ZnGeSe [P3m1] was studied in mBEEF (remark: doubtful: it includes the strain energy of another functional's geometry), where its heat of formation equals 0.06 eV per atom. chromium(II) chloride [Cmc2<sub>1</sub>] was studied in PBEsol+DMFT (remark: not the ground state), where its calculated E<sub>g</sub> equals 2.23 eV. Within DFT-PBEsol, Pb2SrCaS4 [P2/m] is found to have a calculated smallest valence-to-conduction band gap at the same k-point of 1.580 eV. Ti<sub>2</sub>Si<sub>2</sub>O<sub>7</sub> [C2/m] (+2.25% [010] uniaxial strain, lateral dimensions fixed) was studied in DFT (LDA), where its near-Fermi-level density of states (DOS, window half-width ≈ 0.4 eV) equals 0.564 states/eV per atom, its electron spin polarization in an energy window around E<sub>F</sub> equals 51.51 % and its maximum spin magnetic moment on a single atom equals 0.715 μ_B. Within CHGNet 0.3.0 (machine-learned potential), chalcopyrite silver gallium telluride (remark: doubtful: it relaxed to a cell whose proportions differ from the given one's by over 8%) is found to have a volume per atom of 31.0 Å^3/atom. In the lab, AgGaTe2 (I-42d) shows a volume of 29.51 Å³/atom (diffraction). HfMoS<sub>3</sub>Te [P3m1] was studied in DFT-HSE06 (remark: doubtful: it includes the strain energy of another functional's geometry), where its heat of formation equals -0.81 eV per atom. Within AM05, ordered VPdGe<sub>0.5</sub>Si<sub>0.5</sub> [Pmc2<sub>1</sub>] (in the Ta<sub>2</sub>Pd<sub>2</sub>GeSi lattice) is found to have a net magnetization of 0.31 Bohr magnetons per atom. NaCo4F13 [I-4] was studied in PBE+U, where its maximum spin magnetic moment on a single atom equals 3.190 μ_B. Within DFT-HSE06, Sr<sub>2</sub>Ag<sub>2</sub>MnO<sub>2</sub>Se<sub>2</sub> [I4/mmm] is found to have a volume per atom of 18.9 Å^3/atom. hafnium nitride [P6<sub>3</sub>/mmc] was studied in DFT-PBEsol, where its near-Fermi-level density of states (DOS, window half-width ≈ 0.2 eV) equals 0.258 states/eV per atom. CdCuZn<sub>2</sub>O<sub>4</sub> [P2/m] (pressure: 4 GPa) was studied in DFT-r2SCAN, where its first-shell O bond distance (max.) equals 2.355 Å and its volume strain ε<sub>V</sub> equals -2.354 %. Within DFT-PBEsol, LaYbH<sub>2</sub>O<sub>4</sub> [Pm] is found to have an onset of the high-absorption region (α ≥ 10/μm) of 4.926 eV, a reflectivity R(λ = 589 nm) of 12.09 %, a n at 589 nm of 2.066, an optical constant k at λ = 589 nm of 0.000, a n at 193 nm of 2.329 and an optical constant k at λ = 193 nm of 0.864. U2RuGa8 [P4/mmm] (+1.6% uniaxial strain along [001]) was studied in PET-OMat-S (machine-learned potential) (remark: not the ground state), where its volume per atom equals 18.9 Å^3/atom. In the lab, unstrained U2RuGa8 (P4/mmm) shows a volume of 18.53 Å³/atom (diffraction). BaN6 [P21/m] was studied in SOGGA11-X, where its calculated E<sub>g</sub> equals 6.84 eV. LaAgS [P4/nmm] was studied in DFT-r2SCAN, where its volume per atom equals 27.7 Å^3/atom. VSnNbS<sub>6</sub> [R3] was studied in HSE06+D3(BJ), where its maximum spin magnetic moment on a single atom equals 1.246 μ_B. Y<sub>4</sub>Zn<sub>3</sub>In [R-3m] was studied in MGGAC, where its near-Fermi-level density of states (DOS, window half-width ≈ 0.2 eV) equals 0.714 states/eV per atom. Within DFT-r2SCAN, MgZn<sub>2</sub>O<sub>3</sub> [P3m1] (+1.2% axial strain in the [11-20] direction) is found to have a softest optical mode frequency at q = 0 (negative if unstable) of 57.26 cm⁻¹, a direction-averaged optical dielectric constant of 3.723 and a zero-frequency electronic refractive index (directional average) of 1.929. Ti<sub>5</sub>Al<sub>11</sub> [P4mm] was studied in DFT-PBEsol, where its near-Fermi-level density of states (DOS, window half-width ≈ 0.4 eV) equals 0.480 states/eV per atom. Within GAM, LaY<sub>2</sub>Co<sub>4</sub>Ga<sub>2</sub> [C2/m] (+1.5% axial strain in the [001] direction) is found to have a net magnetization of 0.47 Bohr magnetons per atom. scheelite-type barium molybdate was studied in DFT-PBEsol, where its calculated E<sub>g</sub> equals 4.02 eV. When it is measured, the band gap is 4.43 eV (Urbach fit of absorption edge). ReWCr<sub>10</sub> [P-1] (biaxially strained by +3% in the (001) plane) was studied in DFT-HSE06, where its calculated E<sub>g</sub> equals 0.00 eV. La<sub>2</sub>MgN<sub>3</sub> [Immm] was studied in MACE-MPA-0 (machine-learned potential) (remark: without LO-TO splitting), where its maximum zone-center phonon frequency (no LO-TO splitting) equals 603 cm⁻¹. LiGe<sub>2</sub>P<sub>3</sub> [Cc] was studied in TASK, where its effective mass of electrons equals 0.26 m_0. Rb4SiO4 [P-1] (-3% uniaxial strain along [100]) was studied in DFT (LDA), where its calculated E<sub>g</sub> equals 2.55 eV. Within r2SCAN+D3(BJ), C<sub>14</sub>H<sub>4</sub>Br<sub>6</sub>N<sub>4</sub> [P-1] is found to have a volume per atom of 15.1 Å^3/atom. PbGe<sub>2</sub>SeTe<sub>2</sub> [Cm] was studied in HSE06@PBE, where its calculated E<sub>g</sub> equals 0.69 eV. KTlIn<sub>2</sub>ICl<sub>3</sub> [Pm] was studied in DFT-PBEsol, where its volume per atom equals 30.9 Å^3/atom. TlCdF3 [Pm-3m] was studied in DFT-r2SCAN (remark: doubtful: two programs disagree under PBEsol), where its heat of formation equals -2.25 eV per atom. InGa<sub>2</sub> [I4/mmm] was studied in LDA (VWN), where its near-Fermi-level density of states (DOS, window half-width ≈ 0.2 eV) equals 0.420 states/eV per atom and its avg. Fermi velocity v<sub>F</sub> equals 12.98 10⁵ m/s. Within PET-OMat-S (machine-learned potential), Sc<sub>3</sub>Co<sub>2</sub>Zn [P4/mmm] is found to have a volume per atom of 16.4 Å^3/atom. Within DFT-HSE06, Au4AgSb [Cmmm] (remark: doubtful: the k-mesh, or the interpolation on it, may be too coarse) is found to have a near-Fermi-level density of states (DOS, window half-width ≈ 0.2 eV) of 0.239 states/eV per atom.